Computed values

Measurements on HfGeO4 (I41/a) find a volume of 10.34 Å³/atom (diffraction). At the r2SCAN meta-GGA level, HfGeO$_{4}$ (P4/mmm, no. 123) shows a mean atomic volume of 9.9 Å3/atom.